We ran r2SCAN+rVV10 on the cubic potassium(001) surface (#229) (13.0 Å slab) and found that its work function is 2.2 eV. In experiments on K (bcc, Im-3m), the work function is 2.22 eV (photoelectric).

We ran PBEsol on the manganese aluminum boride MAB phase(100) surface (#65) (5.7 Å slab) and found that its work function is 4.3 eV.

When a sheet of LuNbS6 (Pm) (1 layer) is calculated with vdW-DF-cx, the work function is 5.9 eV.

When a (10-10) slab of tantalum nitride (thickness t ≈ 7 Å) is calculated with LDA, the work function is 4.6 eV.

When the rhombohedral potassium bismuth sulfide(10-10) surface (#166) (10.8 Å slab) is calculated with PBEsol+D3(BJ), the work function is 4.5 eV.

When the (11-20) surface of 9R Li (R-3m) (4.6 Å film) is calculated with r2SCAN, the work function is 3.0 eV. In experiments on Li (Im-3m), the work function is 2.9 eV.

We ran PBEsol on the orthorhombic As2PTa3(010) surface (#44) (15.2 Å slab) and found that its work function is 4.8 eV.

When a freestanding sheet of NbS2Se2V is calculated with rSCAN (remark: doubtful), the work function is 5.6 eV.

We ran r2SCAN+rVV10 on the (001) surface of Zr2TiN3 (I4/mmm) (20.3 Å film) and found that its work function is 2.2 eV.

We ran rev-vdW-DF2 on a freestanding sheet of rhombohedral GeSb2Se4 (#160) (2 layers thick) (remark: doubtful) and found that its work function is 4.7 eV.

When the C11b tungsten disilicide(001) surface (7.9 Å slab) is calculated with PBEsol, the work function is 4.6 eV. Experimentally, WSi2 (I4/mmm) has a work function of 4.7 eV (300 K).

We ran LDA on the (100) surface of ZrTiN (Pmn21) (4.7 Å film) and found that its work function is 3.6 eV.